DFT-LDA predicts that Na₂CsNbO₄ (I4̄2m) (under biaxial strain of -2% in the (001) plane) has a volume of 16 Å³ per atom.
WC predicts that zinc blende Si₀.₅Ge₀.₅ (P = 4.5 GPa) has a volume of 20 Å³ per atom.
EAM (force field) predicts that Mg₂AuAg (Fm3̄m) (initially in the Fm-3m phase) has a volume of 19 Å³ per atom.
DFT (PBEsol) predicts that TiV₂Co₆Sn₃ (Immm) (P = 4 GPa) has a volume of 13 Å³ per atom.
r2SCAN meta-GGA gives ruthenium dinitride (RuN₂) (Pnnm) a volume of 9 Å³ per atom.
r2SCAN meta-GGA predicts that GaAl2PAs2 (P3m1) (+1.2% biaxial strain in the (0001) plane) has a volume of 22 Å³ per atom.
DFT (PBEsol) predicts that PtAg₃ (Pm3̄m) has a volume of 16 Å³ per atom.
HSE06+D3(BJ) gives TiPtS₂Se₂ (P3m1) (uniaxially strained by -1% along [11̄00]) a volume of 19 Å³ per atom.
DFT (PBEsol) predicts that MoSi2-type Cr₂Al has a volume of 12 Å³ per atom.
r2SCAN meta-GGA predicts that Mo2TaNbC4 (Pmmm) has a volume of 11 Å³ per atom.
HSE06 hybrid DFT gives MnRuPtAl (F4̄3m) a volume of 14 Å³ per atom.
HSE06 hybrid DFT gives Ca₂MnAg₃Ge₄ (C222) a volume of 21 Å³ per atom.
PET-OMAD-S (machine-learned potential) predicts that ordered In₀.₂Ga₀.₄Al₀.₄Sb (Imm2) has a volume of 30 Å³ per atom.
optPBE-vdW predicts that ordered Mg₀.₂Cd₀.₄Zn₀.₄O (R3m) has a volume of 14 Å³ per atom.
Measurements on WIr3 (P63/mmc) find a volume of 14.35 Å³/atom (diffraction). HISS predicts that D019 WIr₃ (P6₃/mmc) has a volume of 14 Å³ per atom.
DFT (PBEsol) gives VW (Cmmm) a volume of 14 Å³ per atom.
DFT (PBEsol) gives YPb₂NbO₆ (C2/m) a volume of 14 Å³ per atom.
r2SCAN meta-GGA predicts that Mo₃NbN₄ (I4/mmm) has a volume of 10 Å³ per atom.
DFT (PBEsol) gives AuGaTe₂ (I4̄2d) a volume of 30 Å³ per atom.
OFR2 gives Ti₃NbAl₄ (Pm) a volume of 16 Å³ per atom.
HSE06 hybrid DFT gives TiW₂Pt (Ama2) a volume of 16 Å³ per atom.
PET-OMAD-S (machine-learned potential) predicts that BeZnSTe (R3m) has a volume of 21 Å³ per atom.
PBEsol+D3(BJ) predicts that ordered Rb₀.₅K₀.₅F (R3̄m) has a volume of 19 Å³ per atom.
PET-MAD-S 1.6 (machine-learned potential) predicts that ZnIn2PbCl6 (R3) has a volume of 28 Å³ per atom.
WC predicts that Ba₄AuGa (P4/mmm) has a volume of 39 Å³ per atom.
PET-OMat-S (machine-learned potential) gives TiTa₂Nb₅ (I4/mmm) a volume of 18 Å³ per atom.
HSE06 hybrid DFT gives In₃TaS₄ (I4̄3m) a volume of 28 Å³ per atom.
As measured, CsI (Pm-3m) has a volume of 47.62 Å³/atom (diffraction). DFT (PBEsol) predicts that B1 cesium iodide has a volume of 56 Å³ per atom.
PET-MAD-S 1.6 (machine-learned potential) gives TlCu₃O₂ (P2) (P = 20 GPa) a volume of 12 Å³ per atom.
DFT (PBEsol) predicts that Ca₂H₂O₂ClBr (P3m1) has a volume of 16 Å³ per atom.
PET-OMAD-S+D3(BJ) (machine-learned potential) predicts that Mg2Al2Se3Te2 (P-3m1) has a volume of 24 Å³ per atom.
Measurements on Cu3SbS4 (I-42m) find a volume of 19.55 Å³/atom (diffraction). DFT (PBEsol) gives Cu₃SbS₄ (P4̄3m) a volume of 19 Å³ per atom.